Computed values

Crystal & Symmetry & System & measured & Functional & Remark & Theoretical smallest direct gap [eV] \\
\hline
Ba$_{2}$BiO$_{6}$Ta & Pmm2 & lattice parameters set to Pb$_{2}$BiTaO$_{6}$ values & Ba2BiO6Ta (R-3): band gap = 3.2 eV (film, 40 nm, optical absorption) & LAK & - & 2.705 \\
ordered Sn$_{0.1}$Si$_{0.4}$Ge$_{0.5}$ & I-4m2 & - & - & r2SCAN+rVV10 & - & 0.395 \\
tristrontium tungstate & R-3 & - & - & HSE03 & - & 4.287 \\
titanium orthosilicate & I4$_{1}$md & - & - & r2SCAN0 & - & 4.490 \\
LiNbO3-type magnesium titanate & - & - & MgTiO3 (geikielite, R-3): band gap = 3.7 eV & mBJ & - & 4.450 \\
AsCaO$_{6}$V & Cm & -1% equibiaxial strain in (001) & - & HSE06 hybrid DFT & - & 3.927 \\
HfPtSe$_{2}$Te$_{2}$ & - & 2D form & - & DFT (PBE) & doubtful: the gap is so narrow that the bands may be crossed or inverted & 0.587 \\
H$_{2}$KLiSe$_{2}$ & P-4m2 & - & - & PBE0@PBE & - & 4.155 \\
O$_{7}$Sb$_{2}$Sn$_{2}$ & P2$_{1}$/c & - & - & mBJ & - & 2.658 \\
La$_{2}$LuO$_{6}$Sc & P3m1 & lattice parameters set to La$_{2}$YLuO$_{6}$ values & - & revPBE & - & 3.602 \\
GaAl6N7 & R3m & +0.5% biaxial strain in the (0001) plane & - & DFT (PBEsol) & - & 3.188 \\
ordered Cd$_{0.5}$Zn$_{0.5}$S & P3m1 & +1% equibiaxial strain in (0001) & - & PBE+U & - & 1.509 \\
Ga$_{2}$InP$_{3}$ & I-4m2 & -2.4% [100] uniaxial strain & - & HSE06@PBE & - & 1.890 \\
zincblende zinc sulfide & - & - & band gap = 3.66 eV (β) & HSE06@PBE & - & 3.311 \\
hafnium oxide & Pca2$_{1}$ & -3.6% equibiaxial strain in (001) & unstrained HfO2 (monoclinic, P21/c): smallest direct gap = 5.61 eV (powder, 300 K, diffuse reflectance) & HSE06@PBE & - & 6.201 \\
ordered GaP$_{0.5}$As$_{0.5}$ & P3m1 & - & GaP0.5As0.5 (alloy, F-43m): smallest direct gap = 2.04 eV (polycrystal, 1e+17 carriers per cm³, 300 K, electroreflectance) & PBE0@PBE & - & 2.294 \\
wurtzite Si$_{0.5}$Ge$_{0.5}$ & - & - & - & GFN1-xTB (tight binding) & - & 1.048 \\
orthorhombic MgSiN2 & Pna21 & - & MgSiN2 (Pna21): smallest direct gap = 6.35 eV (film, optical transmittance) & PBE+D3 & - & 4.635 \\
cubic SrTiO3 & Pm-3m & +4.5% biaxial strain in the (001) plane & unstrained SrTiO3 (perovskite, Pm-3m): smallest direct gap = 3.75 eV (ellipsometry) & HSE06 hybrid DFT & - & 3.422 \\
Al$_{2}$La$_{2}$O$_{9}$Y$_{2}$ & P3m1 & - & - & HSEsol & - & 3.313 \\
CsRbPtI6 & F-43m & -2.4% biaxial strain in the (111) plane & - & HSE06@PBE & - & 1.125 \\
Si5GeN8 & Pm & -0.75% biaxial strain in the (001) plane & - & HSE06@PBE & - & 5.673 \\
Al$_{3}$As$_{4}$Ga$_{5}$P$_{4}$ & R3m & +2% equibiaxial strain in (10-10), other strain components zero & - & DFT (PBEsol) & - & 0.662 \\
cubic hafnium(IV) nitride & - & +2% equibiaxial strain in (111) & unstrained Hf3N4 (I-43d): band gap = 2.05 eV (soft X-ray absorption and emission spectroscopy) & RPBE & - & 1.027 \\
AlAsGaSb & Pmm2 & - & - & DFT-LDA & - & 0.325 \\
GeHfN$_{4}$Pb$_{2}$ & Cm & - & - & DFT (PBE) & - & 2.325 \\
ordered AlP$_{0.5}$As$_{0.5}$ & P2$_{1}$3 & - & - & HSEsol & - & 1.298 \\
Al$_{2}$As$_{2}$GaP & P3m1 & [0001] axis strained by +1%, remaining dimensions unchanged & - & DFT (PBE) & - & 1.145 \\
PtS$_{8}$Zr$_{3}$ & R-3m & - & - & DFT (PBE) & - & 0.713 \\
Cl$_{2}$CuLi & R-3m & pressurized to 6 GPa & - & PW91 & - & 2.550 \\
S$_{2}$Se$_{4}$Sn$_{3}$ & P-3m1 & P-3m1 ordering, 33% unlike pairs & - & HSE06 hybrid DFT & - & 1.547 \\
ordered Mg$_{0.5}$Zn$_{0.5}$O & R-3m & -3% [0001] uniaxial strain & Mg0.5Zn0.5O (alloy, P63mc): band gap = 4.5 eV (film) & HSE06@PBE & - & 4.913 \\